Computed values

At the DFT-LDA level, NbTa$_3$ (space group P4/mmm) shows a θ$_D$^el of 258.9 K. As measured, Nb0.25Ta0.75 (alloy, Im-3m) has a Debye temperature of 260 K.

According to GW (G0W0 from HSE06), BeCN$_2$ (space group I-4m2) (pressurized to 5 GPa) has a calculated bandgap of 6.55 eV.

According to DFT (PBEsol), wurtzite CdSe (space group P63mc) has a calculated bandgap of 0.53 eV. In experiments on it, the band gap is 1.8 eV (0 K).

According to mBEEF, Hf$_3$S$_4$Te$_2$ (space group C2/m) has an average DOS within approximately ±0.2 eV of the Fermi level of 0.119 states/eV per atom.

According to DFT (PBEsol), stannite-type Cu$_2$CdSnS$_4$ (ε = +3.6% along [100], all other strain components zero) (remark: without LO-TO splitting) has a highest optical phonon frequency at Γ of 322 1/cm.

According to r2SCAN meta-GGA, CaYPt$_4$Ga$_2$ (space group P-6m2) has an average DOS within approximately ±0.2 eV of the Fermi level of 0.435 states/eV per atom.

According to PET-MAD-S 1.6 (machine-learned potential), Zr$_4$V$_4$Sn$_3$Ge (space group I4mm) has an atomic volume of 19.1 Å3/atom.

According to PET-OMat-S+D3(BJ) (machine-learned potential), AlGa$_3$Se$_2$S$_2$ (space group Pm) has a formation energy of -0.68 eV/atom.

At the vdW-DF2 level, Ge3S5Se (space group R3) shows a directional harmonic mean hole mass ⟨1/m$_h$*⟩⁻¹ of 1.355 m0.

According to DFT (PBEsol), Ca$_4$SSe$_3$ (space group Cmmm) ((001)-plane biaxial strain: -2.4%) has an atomic volume of 23.7 Å3/atom.

According to r2SCAN meta-GGA, In$_3$Al$_3$P$_2$Sb$_4$ (space group P3m1) has an atomic volume of 29.1 Å3/atom.

According to r²SCAN+D3(BJ), orthorhombic Sb$_2$Se$_3$ ([001] axis strained uniaxially by +1%) (remark: without LO-TO splitting) has a highest optical phonon frequency at Γ of 232 1/cm. In the lab, Sb2Se3 (Pnma) shows a highest zone-centre phonon of 213 cm⁻¹ (at 300 K, by Raman spectroscopy, on a single crystal).